Formula, Symmetry, System, measured, Theory, Result
HfMgP2, R-3m, -, -, HISS, DOS within ~0.4 eV of E_F 0.067 states/eV per atom
Ga4Mn, Im-3m, +2% equibiaxial strain in (001), "unstrained Ga4Mn (cubic PtHg4 type, Im-3m): ordered moment = 0.8 μB (for Mn, 1.5 K, neutron powder diffraction)", OFR2, DOS within ~0.4 eV of E_F 0.309 states/eV per atom; highest spin moment of any atom 1.524 μB
paramontroseite VO2, Pnma, -1.2% biaxial strain in the (010) plane, -, r²SCAN+rVV10, DOS within ~0.4 eV of E_F 0.398 states/eV per atom; spin polarization P close to the Fermi level 99.88 %; highest spin moment of any atom 0.903 μB; energy relative to the unstrained structure 1.753 meV per atom; average in-plane stress (σ_xx + σ_yy)/2 (tensile > 0) -2.381 GPa
NbRh2Sn, I4/mmm, -, -, DFT-PBEsol, DOS within ~0.4 eV of E_F 0.653 states/eV per atom; max. Γ phonon freq. (computed cell) 250.9 cm^-1
Al9CuTi2, P-3m1, -, -, r²SCAN-L, DOS within ~0.4 eV of E_F 0.409 states/eV per atom
MnTe5, P2/m, -, -, DFT-HSE06, DOS within ~0.4 eV of E_F 0.274 states/eV per atom; highest spin moment of any atom 4.490 μB
AlTi5, Cmmm, -, -, DFT-r2SCAN, DOS within ~0.4 eV of E_F 1.179 states/eV per atom
WOCl3, Cmcm, -, -, DFT-r2SCAN, DOS within ~0.4 eV of E_F 0.576 states/eV per atom
PdZrSi, P-6m2, -, -, LDA (VWN), DOS within ~0.4 eV of E_F 0.466 states/eV per atom
ReTi2V9, Cmmm, +3% equibiaxial strain in (010), -, DFT-PBEsol, DOS within ~0.4 eV of E_F 1.518 states/eV per atom; energy relative to the unstrained structure 14.34 meV per atom; average in-plane stress (σ_xx + σ_yy)/2 (tensile > 0) 4.872 GPa
Li2Au4YLa5, I4mm, -, -, DFT-PBEsol, DOS within ~0.4 eV of E_F 1.017 states/eV per atom; Voigt–Reuss–Hill shear modulus 16.70 GPa; VRH-averaged elastic modulus E 44.73 GPa; elastic modulus C11 81.52 GPa; elastic modulus C12 29.19 GPa; elastic modulus C13 37.34 GPa
PtSnHf2Se8, P2/m, uniaxial [100] strain of +2.4%, -, r²SCAN+D3(BJ), DOS within ~0.4 eV of E_F 0.211 states/eV per atom; energy relative to the unstrained structure 3.403 meV per atom; uniaxial tensile stress (negative in compression) 1.950 GPa
In4NSb3, Pmm2, -, -, r²SCAN+D3(BJ)-ATM, DOS within ~0.4 eV of E_F 0.136 states/eV per atom
Si5C, Cm, -, -, N12, DOS within ~0.4 eV of E_F 0.114 states/eV per atom
Ti3V2CrN6, C2/m, -, -, DFT-HSE06, DOS within ~0.4 eV of E_F 0.240 states/eV per atom; spin polarization P close to the Fermi level -30.55 %; highest spin moment of any atom 2.470 μB
Cu5Cd2O7, R3m, -, -, DFT-PBEsol, DOS within ~0.4 eV of E_F 0.865 states/eV per atom